Computed values

We ran PBE on orthorhombic Fe2NaCsO4 (Pma2, no. 28) and found that its largest local moment is 3.19 μ_B, its saturation magnetization is 0.00 T and its energy gain of the FM state over the most stable alternative spin configuration is -654 meV per magnetic atom.

We ran r²SCAN+U on trigonal cobalt metagermanate (CoGeO3) (P-31c, no. 163) and found that its largest local moment is 2.57 μ_B, its saturation magnetization is 0.00 T and its energy gain of the FM state over the most stable alternative spin configuration is -5 meV per magnetic atom. In experiments on CoGeO3 (C2/c), the ordered moment is 4.39 μB (single crystal, for Co, 3 K, single-crystal neutron diffraction).

We ran r2SCAN on Ni4Rh3Pt (C222) and found that its largest local moment is 0.97 μ_B, its saturation magnetization is 0.77 T, its modulus of the electron spin polarization P(EF) is 57 % and its energy gain of the FM state over the most stable alternative spin configuration is 45 meV per magnetic atom.

When rhombohedral Eu7O9H4 (R-3m, no. 166) is calculated with PBE, the largest local moment is 6.65 μ_B, the saturation magnetization is 1.98 T, the modulus of the electron spin polarization P(EF) is 92 % and the energy gain of the FM state over the most stable alternative spin configuration is 0.0 meV per magnetic atom.